{"formula": "scheelite-type ZrGeO4", "case": "ε_[001] = +2.25%, uniaxial", "xc": "HSE06@PBE", "computed energy band gap [eV]": 5.96}
{"formula": "MnGeN2", "sg": "P3m1, trigonal", "case": "under biaxial strain of +2% in the (0001) plane, other dimensions fixed", "measured": "unstrained MnGeN2 (phase not stated): ordered moment = 4.8 μB (for Mn, 4.2 K)", "xc": "DFT (LDA)", "remark": "not the ground state", "mean density of states in a window of roughly ±0.2 eV centred on EF [states/eV per atom]": 0.577, "average Fermi velocity [10⁵ m/s]": 2.302, "spin polarization near the Fermi level [%]": -33.51, "largest on-site spin moment [Bohr magnetons]": 2.227}
{"formula": "Hf4SnO10 (hafnium tin oxide)", "sg": "C2/m, monoclinic", "xc": "MACE-MPA-0 (machine-learned potential)", "remark": "without LO-TO splitting", "highest-frequency Γ mode without LO–TO splitting [cm^-1]": 658}
{"formula": "ordered In0.2Ga0.8P0.6As0.4", "sg": "R3m, rhombohedral", "xc": "DFT (r2SCAN)", "remark": "doubtful: it includes the strain energy of another functional's geometry", "formation enthalpy [eV atom⁻¹]": -0.45}
{"formula": "MgZnSn4O10", "sg": "Amm2", "case": "+2% biaxial strain in the (001) plane", "xc": "DFT (r2SCAN)", "conduction-band effective mass [m0]": 0.26}
{"formula": "ordered WSe0.25Te1.75", "sg": "P3m1, trigonal", "case": "ε_[1-100] = -2%, uniaxial", "xc": "rev-vdW-DF2", "volume per atom [Å^3/atom]": 24.5}
{"formula": "PbHgSe2", "sg": "P3m1", "xc": "DFT-PBEsol", "orientationally averaged effective hole mass (harmonic average) [m0]": 0.534}
{"formula": "NbWSe2Te2", "sg": "P3m1, trigonal", "case": "biaxially strained by -3% in the (0001) plane", "xc": "optB88-vdW", "mean density of states in a window of roughly ±0.2 eV centred on EF [states/eV per atom]": 0.602, "energy difference ΔE with respect to the unstrained lattice [meV atom⁻¹]": 24.09, "mean in-plane stress σ∥ (positive = tensile) [GPa]": -5.338}
{"formula": "ordered Zr0.25Ti0.75Si", "sg": "Pm, monoclinic", "case": "biaxially strained by +1.5% in the (001) plane", "xc": "PET-OMat-S (machine-learned potential)", "energy difference ΔE with respect to the unstrained lattice [meV atom⁻¹]": 5.731, "mean in-plane stress σ∥ (positive = tensile) [GPa]": 3.813}
{"formula": "HfTiN (hafnium titanium nitride)", "sg": "Cmmm, orthorhombic", "case": "biaxially strained by +3% in the (001) plane", "xc": "vdW-DF-C09", "mean density of states in a window of roughly ±0.2 eV centred on EF [states/eV per atom]": 0.465}
{"formula": "YLuTa2O8 (yttrium lutetium tantalum oxide)", "sg": "C2, monoclinic", "xc": "DFT-PBE", "volume per atom [Å^3/atom]": 12.3}
{"formula": "ScAlO3 (scandium aluminum oxide)", "sg": "C2/c, monoclinic", "case": "at 4 GPa", "measured": "ScAlO3 (Pnma) at ambient pressure: volume = 9.30 Å³/atom (293 K, diffraction)", "xc": "SevenNet-l3i5 (machine-learned potential)", "volume per atom [Å^3/atom]": 9.5}